Calculations on a two-dimensional (2D) nanosheet of MoSSe (uniaxial ΔL/L_0 = +1.5% along the in-plane direction orthogonal to a shortest lattice vector) with DFT-PBE (remark: doubtful) yield an ionisation energy of 5.96 eV.
With PW91, we obtain for GaSb (space group P63/mmc) (remark: doubtful: it includes the strain energy of another functional's geometry) a total energy per atom referenced to the wurtzite (B4) structure of 219.0 meV atom⁻¹.
With DFT-PBEsol, we obtain for Cu3Ni (space group P-6m2) an a of 2.488 Å, a c lattice constant of 8.215 Å, a ρ_calc of 9.401 g/cm^3 and a mean NN distance of 2.488 Å.
Calculations on Zr2CN (space group P-3m1) with r2SCAN+rVV10 (remark: doubtful: it includes the strain energy of another functional's geometry) yield a ΔH_f of -1.60 eV atom⁻¹.
Calculations on NiFe2Mn (space group P4/mmm) (uniaxial strain ∥ [001]: -2%) with CHGNet 0.3.0 (machine-learned potential) yield an average volume per atom of 10.6 Å3/atom.
With DFT-PBE, we obtain for MnFeB8 (space group P2/m) (-3% uniaxial strain along [001], other dimensions held) a mean NN distance of 1.733 Å, a minimum first-shell coordination distance d_min of Fe of 1.964 Å and a maximum first-shell bond length around iron of 2.247 Å.
Calculations on AlGa2InAs4 (space group Pm) with PBE+D3 yield an electron effective mass m* of 0.03 m₀.
With PET-OMAD-S (machine-learned potential), we obtain for MnP-type PtSi (+2% isotropic strain within the (001) plane) an average volume per atom of 15.2 Å3/atom. In experiments on unstrained PtSi (Pnma), the volume is 14.79 Å³/atom (diffraction).
With HSEsol, we obtain for WMoS2Se2 (space group P3m1) a calculated band gap of 1.21 eV. In the lab, WMoS2Se2 (alloy, P63/mmc) shows an optical gap of 1.74 eV (nanostructure, UV-Vis absorbance).
Calculations on Ti2CN (space group R-3m) (+1.2% uniaxial strain along [1-100]) with DFT-PBE yield an average Poisson strain of -0.247 %.
With HSE06@PBE, we obtain for Ge5SiN8 (space group R-3m) (+1% biaxial strain in the (10-10) plane) a calculated band gap of 3.21 eV.
Calculations on wurtzite ZnS (space group P63mc) (+1.5% isotropic strain within the (10-10) plane) with PBEsol+D3 yield a reciprocal of the direction-averaged inverse hole effective mass of 0.445 m₀, a total energy per atom referenced to zero strain of 3.706 meV atom⁻¹ and a ⟨σ_∥⟩ (tension positive) of 2.201 GPa. In the lab, unstrained ZnS (P63mc) shows a hole mass of 0.49 m_e (in the basal plane, top).
With DFT (LDA), we obtain for marcasite RuP2 (uniaxial strain ∥ [100]: +3%) (remark: doubtful: the gap is so narrow that the bands may be inverted) a reciprocal of the direction-averaged inverse hole effective mass of 0.245 m₀.
With r2SCAN+D3(BJ), we obtain for 2H-SnS2 (space group P-3m1) an average volume per atom of 22.9 Å3/atom.
Calculations on Ti2ZrPb3O9 (space group P-3m1) with DFT-PBE yield a lowest q = 0 optical phonon frequency ν_opt (minus sign if imaginary) of -129.9 cm⁻¹.
With DFT-PBE, we obtain for NiCo3Si8 (space group Cmmm) (uniaxial strain ∥ [100]: +3%) a maximum first-shell bond length around cobalt of 2.351 Å and an average Poisson strain of -0.829 %.
Calculations on GeO2 (space group C2221) with DFT-PBE yield an electron effective mass m* of 0.50 m₀.
Calculations on Pb3NiP4 (space group I-42m) with r2SCAN+rVV10 yield an average volume per atom of 24.9 Å3/atom.
Calculations on AgAsSe2 (space group R-3m) with DFT-PBEsol yield an a of 3.869 Å, a c lattice constant of 19.03 Å, a ρ_calc of 6.881 g/cm^3 and a mean NN distance of 2.726 Å. When it is measured, a = 3.915, c = 20.376 Å (diffraction).
With PBE+D3(BJ), we obtain for Rb3HI2 (space group P4/mmm) (remark: doubtful) a reciprocal of the direction-averaged inverse hole effective mass of 3.402 m₀.
Calculations on TaNbLi2O6 (space group R-3) (ordering with R-3 symmetry, 100% of pairs unlike) with SevenNet-l3i5 (machine-learned potential) yield a modulus of rigidity (Hill average) of 32.25 GPa, a Young's modulus (Voigt–Reuss–Hill average) of 85.48 GPa, a maximum zone-centre phonon frequency ω_max of the modelled cell of 775.5 cm⁻¹, an energy relative to the R3 ordering of 0.410 meV atom⁻¹, a Poisson's ratio (Hill) of 0.325 and a speed of sound (longitudinal, polycrystalline) of 4.772 km/s.
Calculations on ScGaN2 (space group P3m1) with PET-OMAD-S (machine-learned potential) yield a ΔH_f of -1.13 eV atom⁻¹.
With DFT-PBE, we obtain for InScSi2O7 (space group C2) an average volume per atom of 12.1 Å3/atom.
Calculations on Cd2SeTe (space group R3m) (-1.5% isotropic strain within the (0001) plane) with DFT-PBE yield a perpendicular strain ε_⊥ along the (0001) normal of 1.214 %.